Rh<sub>3</sub>Zn<sub>5</sub> (Pnma, #62) / PET-MAD, harmonic, on a structure that the potential relaxed and DFT didn't / MLIP-predicted lowest ω<sub>opt</sub>(Γ) (< 0 if imaginary) 41 cm^-1 / ML-potential frequency of the top Gamma-point phonon excluding the LO shift 259 cm^-1 / lowest phonon frequency at cell-doubling wavevectors from a machine-learning potential (negative if imaginary) 22 cm^-1 / largest imaginary phonon frequency from a machine-learning potential (given as negative, 0 if none) 0 cm^-1 / MLIP maximum phonon frequency 259 cm^-1 / mean phonon frequency ⟨ω⟩ (MLIP) 159 cm^-1
KAlF<sub>4</sub> (P4/mmm, #123) / PET-OMat, harmonic (on a structure that the potential relaxed and DFT didn't) / MLIP-predicted lowest ω<sub>opt</sub>(Γ) (< 0 if imaginary) -89 cm^-1 / ML-potential frequency of the top Gamma-point phonon excluding the LO shift 699 cm^-1 / lowest phonon frequency at cell-doubling wavevectors from a machine-learning potential (negative if imaginary) -95 cm^-1 / largest imaginary phonon frequency from a machine-learning potential (given as negative, 0 if none) -95 cm^-1 / MLIP maximum phonon frequency 748 cm^-1
RbCrZrF<sub>7</sub> (Cmcm, #63), element: Cr / PET-OMat, harmonic (on a structure that the potential relaxed and DFT didn't) / MLIP-predicted lowest ω<sub>opt</sub>(Γ) (< 0 if imaginary) -35 cm^-1 / ML-potential frequency of the top Gamma-point phonon excluding the LO shift 568 cm^-1 / lowest phonon frequency at cell-doubling wavevectors from a machine-learning potential (negative if imaginary) -40 cm^-1 / largest imaginary phonon frequency from a machine-learning potential (given as negative, 0 if none) -40 cm^-1 / MLIP maximum phonon frequency 591 cm^-1
GdOF (Pnma, #62) / a learned potential, harmonic, on a structure that the potential relaxed and DFT didn't / MLIP-predicted lowest ω<sub>opt</sub>(Γ) (< 0 if imaginary) 78 cm^-1 / ML-potential frequency of the top Gamma-point phonon excluding the LO shift 546 cm^-1 / lowest phonon frequency at cell-doubling wavevectors from a machine-learning potential (negative if imaginary) 51 cm^-1 / largest imaginary phonon frequency from a machine-learning potential (given as negative, 0 if none) 0 cm^-1 / MLIP maximum phonon frequency 565 cm^-1 / mean phonon frequency ⟨ω⟩ (MLIP) 272 cm^-1
ZrCl<sub>3</sub> (Pnma, #62) / PET-OMat, harmonic (on a structure that the potential relaxed and DFT didn't) / MLIP-predicted lowest ω<sub>opt</sub>(Γ) (< 0 if imaginary) 8 cm^-1 / ML-potential frequency of the top Gamma-point phonon excluding the LO shift 335 cm^-1 / lowest phonon frequency at cell-doubling wavevectors from a machine-learning potential (negative if imaginary) 5 cm^-1 / largest imaginary phonon frequency from a machine-learning potential (given as negative, 0 if none) 0 cm^-1 / MLIP maximum phonon frequency 335 cm^-1 / mean phonon frequency ⟨ω⟩ (MLIP) 158 cm^-1
RbAuF<sub>4</sub> (C2/m, #12) / a learned potential, harmonic, on a structure that the potential relaxed and DFT didn't / MLIP-predicted lowest ω<sub>opt</sub>(Γ) (< 0 if imaginary) 91 cm^-1 / ML-potential frequency of the top Gamma-point phonon excluding the LO shift 606 cm^-1 / lowest phonon frequency at cell-doubling wavevectors from a machine-learning potential (negative if imaginary) 19 cm^-1 / largest imaginary phonon frequency from a machine-learning potential (given as negative, 0 if none) 0 cm^-1 / MLIP maximum phonon frequency 649 cm^-1 / mean phonon frequency ⟨ω⟩ (MLIP) 244 cm^-1
SrCr4O6 (P21/m) / a learned potential, harmonic, on a structure that the potential relaxed and DFT didn't / MLIP-predicted lowest ω<sub>opt</sub>(Γ) (< 0 if imaginary) 43 cm^-1 / ML-potential frequency of the top Gamma-point phonon excluding the LO shift 706 cm^-1 / lowest phonon frequency at cell-doubling wavevectors from a machine-learning potential (negative if imaginary) 22 cm^-1 / largest imaginary phonon frequency from a machine-learning potential (given as negative, 0 if none) 0 cm^-1 / MLIP maximum phonon frequency 706 cm^-1 / mean phonon frequency ⟨ω⟩ (MLIP) 377 cm^-1
Li<sub>3</sub>W<sub>2</sub>N<sub>4</sub> (R-3m, #166) / PET-MAD, harmonic (on a structure that the potential relaxed and DFT didn't) / MLIP-predicted lowest ω<sub>opt</sub>(Γ) (< 0 if imaginary) 40 cm^-1 / ML-potential frequency of the top Gamma-point phonon excluding the LO shift 750 cm^-1 / lowest phonon frequency at cell-doubling wavevectors from a machine-learning potential (negative if imaginary) 22 cm^-1 / largest imaginary phonon frequency from a machine-learning potential (given as negative, 0 if none) 0 cm^-1 / MLIP maximum phonon frequency 750 cm^-1 / mean phonon frequency ⟨ω⟩ (MLIP) 437 cm^-1
Fe<sub>7</sub>O<sub>10</sub> (P-1, #2) / PET-OMat, harmonic, on a structure that the potential relaxed and DFT didn't / MLIP-predicted lowest ω<sub>opt</sub>(Γ) (< 0 if imaginary) 128 cm^-1 / ML-potential frequency of the top Gamma-point phonon excluding the LO shift 623 cm^-1 / lowest phonon frequency at cell-doubling wavevectors from a machine-learning potential (negative if imaginary) 71 cm^-1 / largest imaginary phonon frequency from a machine-learning potential (given as negative, 0 if none) 0 cm^-1 / MLIP maximum phonon frequency 647 cm^-1 / mean phonon frequency ⟨ω⟩ (MLIP) 338 cm^-1
MnNiAs (Pnma), element: Ni / PET-OMat, harmonic (on a structure that the potential relaxed and DFT didn't) / MLIP-predicted lowest ω<sub>opt</sub>(Γ) (< 0 if imaginary) 84 cm^-1 / ML-potential frequency of the top Gamma-point phonon excluding the LO shift 295 cm^-1 / lowest phonon frequency at cell-doubling wavevectors from a machine-learning potential (negative if imaginary) 51 cm^-1 / largest imaginary phonon frequency from a machine-learning potential (given as negative, 0 if none) 0 cm^-1 / MLIP maximum phonon frequency 296 cm^-1 / mean phonon frequency ⟨ω⟩ (MLIP) 177 cm^-1
RhO(OH) (Pmn2<sub>1</sub>, #31) / PET-MAD, harmonic (on a structure that the potential relaxed and DFT didn't) / MLIP-predicted lowest ω<sub>opt</sub>(Γ) (< 0 if imaginary) 119 cm^-1 / ML-potential frequency of the top Gamma-point phonon excluding the LO shift 1509 cm^-1 / lowest phonon frequency at cell-doubling wavevectors from a machine-learning potential (negative if imaginary) 56 cm^-1 / largest imaginary phonon frequency from a machine-learning potential (given as negative, 0 if none) 0 cm^-1 / MLIP maximum phonon frequency 1556 cm^-1 / mean phonon frequency ⟨ω⟩ (MLIP) 650 cm^-1
Ag<sub>2</sub>HfS<sub>3</sub> (C2/c, #15) / a learned potential, harmonic, on a structure that the potential relaxed and DFT didn't / MLIP-predicted lowest ω<sub>opt</sub>(Γ) (< 0 if imaginary) -40 cm^-1 / ML-potential frequency of the top Gamma-point phonon excluding the LO shift 361 cm^-1 / lowest phonon frequency at cell-doubling wavevectors from a machine-learning potential (negative if imaginary) -52 cm^-1 / largest imaginary phonon frequency from a machine-learning potential (given as negative, 0 if none) -52 cm^-1 / MLIP maximum phonon frequency 364 cm^-1
cubic GeTe (Fm-3m, #225) / PET-MAD, harmonic (on a structure that the potential relaxed and DFT didn't) / MLIP-predicted lowest ω<sub>opt</sub>(Γ) (< 0 if imaginary) -101 cm^-1 / ML-potential frequency of the top Gamma-point phonon excluding the LO shift -101 cm^-1 / lowest phonon frequency at cell-doubling wavevectors from a machine-learning potential (negative if imaginary) -65 cm^-1 / largest imaginary phonon frequency from a machine-learning potential (given as negative, 0 if none) -101 cm^-1 / MLIP maximum phonon frequency 175 cm^-1; vs experiment: GeTe (rhombohedral, R3m): highest zone-centre phonon = 140 cm⁻¹ (A1 mode, Raman)
Cs<sub>4</sub>KBr<sub>5</sub> (I-4m2, #119) / a learned potential, harmonic, on a structure that the potential relaxed and DFT didn't / MLIP-predicted lowest ω<sub>opt</sub>(Γ) (< 0 if imaginary) -7 cm^-1 / ML-potential frequency of the top Gamma-point phonon excluding the LO shift 191 cm^-1 / lowest phonon frequency at cell-doubling wavevectors from a machine-learning potential (negative if imaginary) -11 cm^-1 / largest imaginary phonon frequency from a machine-learning potential (given as negative, 0 if none) -11 cm^-1 / MLIP maximum phonon frequency 200 cm^-1
Mg<sub>5</sub>CdS<sub>6</sub> (P31m, #157) / a learned potential, harmonic, on a structure that the potential relaxed and DFT didn't / MLIP-predicted lowest ω<sub>opt</sub>(Γ) (< 0 if imaginary) 75 cm^-1 / ML-potential frequency of the top Gamma-point phonon excluding the LO shift 358 cm^-1 / lowest phonon frequency at cell-doubling wavevectors from a machine-learning potential (negative if imaginary) 50 cm^-1 / largest imaginary phonon frequency from a machine-learning potential (given as negative, 0 if none) 0 cm^-1 / MLIP maximum phonon frequency 435 cm^-1 / mean phonon frequency ⟨ω⟩ (MLIP) 241 cm^-1
C (P6<sub>3</sub>/mmc, #194) / PET-MAD, harmonic (on a structure that the potential relaxed and DFT didn't) / MLIP-predicted lowest ω<sub>opt</sub>(Γ) (< 0 if imaginary) 13 cm^-1 / ML-potential frequency of the top Gamma-point phonon excluding the LO shift 1540 cm^-1 / lowest phonon frequency at cell-doubling wavevectors from a machine-learning potential (negative if imaginary) 9 cm^-1 / largest imaginary phonon frequency from a machine-learning potential (given as negative, 0 if none) 0 cm^-1 / MLIP maximum phonon frequency 1554 cm^-1 / mean phonon frequency ⟨ω⟩ (MLIP) 911 cm^-1; vs experiment: C (diamond, Fd-3m): highest zone-centre phonon = 1332 cm⁻¹ (single crystal, Raman)
K<sub>2</sub>Li<sub>3</sub>InTe<sub>4</sub> (P4<sub>2</sub>/nnm, #134), element: K / a learned potential, harmonic, on a structure that the potential relaxed and DFT didn't / MLIP-predicted lowest ω<sub>opt</sub>(Γ) (< 0 if imaginary) 17 cm^-1 / ML-potential frequency of the top Gamma-point phonon excluding the LO shift 358 cm^-1 / lowest phonon frequency at cell-doubling wavevectors from a machine-learning potential (negative if imaginary) 9 cm^-1 / largest imaginary phonon frequency from a machine-learning potential (given as negative, 0 if none) 0 cm^-1 / MLIP maximum phonon frequency 359 cm^-1 / mean phonon frequency ⟨ω⟩ (MLIP) 151 cm^-1
KGa<sub>3</sub>O<sub>5</sub> (R32, #155) / PET-MAD, harmonic (on a structure that the potential relaxed and DFT didn't) / MLIP-predicted lowest ω<sub>opt</sub>(Γ) (< 0 if imaginary) 107 cm^-1 / ML-potential frequency of the top Gamma-point phonon excluding the LO shift 777 cm^-1 / lowest phonon frequency at cell-doubling wavevectors from a machine-learning potential (negative if imaginary) 55 cm^-1 / largest imaginary phonon frequency from a machine-learning potential (given as negative, 0 if none) 0 cm^-1 / MLIP maximum phonon frequency 798 cm^-1 / mean phonon frequency ⟨ω⟩ (MLIP) 351 cm^-1
V<sub>2</sub>O<sub>5</sub> (Cc, #9) / PET-MAD, harmonic (on a structure that the potential relaxed and DFT didn't) / MLIP-predicted lowest ω<sub>opt</sub>(Γ) (< 0 if imaginary) 71 cm^-1 / ML-potential frequency of the top Gamma-point phonon excluding the LO shift 1022 cm^-1 / lowest phonon frequency at cell-doubling wavevectors from a machine-learning potential (negative if imaginary) 41 cm^-1 / largest imaginary phonon frequency from a machine-learning potential (given as negative, 0 if none) 0 cm^-1 / MLIP maximum phonon frequency 1039 cm^-1 / mean phonon frequency ⟨ω⟩ (MLIP) 393 cm^-1; vs experiment: V2O5 (layered V2O5 (PDF 41-1426), Pmmn): highest zone-centre phonon = 996 cm⁻¹ (powder, operando Raman spectroscopy)
Tl5Zn2F13 (Cmmm) / PET-MAD, harmonic, on a structure that the potential relaxed and DFT didn't / MLIP-predicted lowest ω<sub>opt</sub>(Γ) (< 0 if imaginary) 27 cm^-1 / ML-potential frequency of the top Gamma-point phonon excluding the LO shift 443 cm^-1 / lowest phonon frequency at cell-doubling wavevectors from a machine-learning potential (negative if imaginary) 13 cm^-1 / largest imaginary phonon frequency from a machine-learning potential (given as negative, 0 if none) 0 cm^-1 / MLIP maximum phonon frequency 506 cm^-1 / mean phonon frequency ⟨ω⟩ (MLIP) 190 cm^-1